Calculated properties

At the PBEsol level, lutetium oxide (Lu2O3) in #167 shows a volume of 13.4 Å³ per atom. As measured, Lu2O3 (I213) has a volume of 13.94 Å³/atom (diffraction).

At the r²SCAN level, germanium diselenide (GeSe2) in #92 shows a volume of 27.9 Å³ per atom.